DFT (PBEsol) predicts that B2 AlIr (Pm-3m) has a volume per atom of 13.4 Å3/atom.
AM05 predicts that B2 AuZn (Pm-3m) has a volume per atom of 15.2 Å3/atom. In experiments on AuZn (Pm-3m), the volume is 16.23 Å³/atom (diffraction).
PBE+U predicts that rhombohedral gadolinium titanium iron germanide (Gd2Ti6Fe8Ge3) (R-3m) has a volume per atom of 15.2 Å3/atom.
PET-OMAD-S+D3(BJ) (machine-learned potential) predicts that AlBN2 (P-4m2) (-1% biaxial strain in the (100) plane) has a volume per atom of 7.8 Å3/atom.
PET-OMat-S (machine-learned potential) gives orthorhombic ordered Si0.375Ge0.625 (Pmm2) ((100) in-plane biaxial strain of -1.5%) a volume per atom of 21.9 Å3/atom.
r2SCAN meta-GGA predicts that w-BN (P63mc) has a volume per atom of 5.9 Å3/atom. As measured, BN (F-43m) has a volume of 5.91 Å³/atom (diffraction).
SevenNet-0 (machine-learned potential) predicts that monoclinic Na2H3CO4F (P21/m) ((010) in-plane biaxial strain of +1%) has a volume per atom of 10.5 Å3/atom.
DFT-LDA gives hexagonal barium tantalum sulfide (BaTaS3) (P63/mmc) a volume per atom of 21.7 Å3/atom. Measurements on it find a volume of 23.31 Å³/atom (diffraction).
DFT (PBEsol) gives trigonal Cu3Mn3PSb2 (P3m1) a volume per atom of 16.6 Å3/atom.
PET-OMAD-S (machine-learned potential) predicts that Ti2MoRu3Si3 (Amm2) has a volume per atom of 13.9 Å3/atom.
rev-vdW-DF2 gives ReO3-type WO3 a volume per atom of 13.7 Å3/atom. Experiment gives WO3 (P21/c) a volume of 13.22 Å³/atom (diffraction).
PBE+D3(BJ) gives Mo2Se3Te (P3m1) (+1.2% uniaxial strain along [11-20]) a volume per atom of 20.9 Å3/atom.